DFT results

## NbW3S8 (space group P-6m2), -2.4% biaxial strain in the (0001) plane
PBE+D3(BJ) results
average volume per atom: 16.9 Å³/atom

## Sb2SeTe2 (space group C2/m), +1.5% biaxial strain in the (001) plane
TPSS results
remark: doubtful: the gap is so narrow that the bands may be crossed or inverted
calculated minimum direct band gap: 0.127 eV
experiment: unstrained Sb2SeTe2 (alloy, R-3m): band gap = 0.38 eV (4.2 K, infrared transmission)

## CaB6 (calcium hexaboride) (space group Pm-3m), on the lattice of LaB6
r²SCAN results
bulk modulus B0: 149 GPa
experiment: unstrained CaB6 (Pm-3m): bulk modulus = 170 GPa (powder, synchrotron XRD in a diamond anvil cell at room temperature)

## ordered Mg0.4Zn0.6O (space group Cm), +1% uniaxial strain along [100]
rigid-ion Morse (force field) results
energy difference ΔE with respect to the unstrained lattice: 0.519 meV atom⁻¹
uniaxial stress (tension positive): 1.415 GPa